- W3Ta8Mo in Immm: HSE06 mean atomic volume 17.1 Å³ per atom
- AlB3N4 in P-4m2: PBEsol mean atomic volume 6.9 Å³ per atom
- ordered Mg0.2Cd0.2Zn0.6S in R3m: r2SCAN+D4 mean atomic volume 21.0 Å³ per atom
- YCuTe2 in P3m1: r²SCAN mean atomic volume 28.2 Å³ per atom
- ordered Sr0.75Ca0.25Hg2 in Cm: HSE06 mean atomic volume 28.3 Å³ per atom
- MgS in R3m: r²SCAN mean atomic volume 22.7 Å³ per atom [experiment: MgS (Fm-3m): volume = 17.61 Å³/atom (diffraction)]
- PdNb in P4/nmm: PBEsol+SOC mean atomic volume 16.2 Å³ per atom
- Ru3WTa4 in P4/mmm: AM05 mean atomic volume 15.7 Å³ per atom
- Rh2Ba2Si in R-3m: PBEsol mean atomic volume 29.2 Å³ per atom
- SnHfS2Se2 in Cm, uniaxial [001] strain of -3%: HSE06+D3(BJ) mean atomic volume 22.8 Å³ per atom
- BiAlO3 in P4mm: OFR2 mean atomic volume 11.7 Å³ per atom
- CoFe3MnSc in R3m: r²SCAN mean atomic volume 13.6 Å³ per atom
- Ca4CsP2As in P4/mmm: LDA mean atomic volume 32.5 Å³ per atom
- AlGa2N2P in Imm2, under biaxial strain of +0.5% in the (100) plane: r2SCAN+D4 mean atomic volume 13.7 Å³ per atom
- Al3B2As5 in Imm2: PET-MAD-S 1.6 (machine-learned potential) mean atomic volume 19.0 Å³ per atom
- BiAlZnTe in Cm: r²SCAN mean atomic volume 30.4 Å³ per atom